| Compound | Space group | System | Functional | Result | measured |
|---|---|---|---|---|---|
| tetragonal B2NP | P-4m2 | (110) in-plane biaxial strain of +1.5% | DFT (r2SCAN) | lowest zone-centre optic mode frequency (negative when imaginary) 262.8 1/cm | - |
| orthorhombic Hg2BeTeSe2 | Cmc21 | - | DFT (PBEsol) | formation enthalpy -0.3 eV per atom | - |
| monoclinic Pb3NbTi2Mg6 | C2/m | - | MS-B86bl | density of states within about 0.4 eV of the Fermi energy 0.656 states/eV per atom | - |
| K2Na2SSe | P4mm | - | DFT (r2SCAN) | volume 27 Å³ per atom | - |
| tetragonal HgPb3S4 | P4/mmm | - | r2SCAN+SOC | volume 25 Å³ per atom | - |
| tetragonal Ru2CaGeAs | I4mm | - | PET-OMat-S (machine-learned potential) | formation enthalpy -0.6 eV per atom | - |
| rutile tin(IV) oxide | - | (100) in-plane biaxial strain of -0.75% | PET-OMat-S+D3(BJ) (machine-learned potential) | average lattice thermal conductivity at room temperature 38.61 W/(m·K); lattice thermal conductivity perpendicular to the c axis at room temperature 31.98 W/(m·K); lattice contribution to the c-axis thermal conductivity at room temperature 51.86 W/(m·K); average κ_L at room temperature (isotopically pure) 40.81 W/(m·K) | unstrained SnO2 (P42/mnm): thermal conductivity 0.29 W/(cm K), or 29 W/(m K), thermal conductivity 98 W/(m K) (along c, 300 K); unstrained SnO2 (rutile, P42/mnm): thermal conductivity 55 W/(m K) (in the basal plane) |
| hexagonal InHf4GeN2 | P-6m2 | lattice fixed to that of Hf4InSnN2 | DFT (r2SCAN) | density of states within about 0.2 eV of the Fermi energy 0.364 states/eV per atom | - |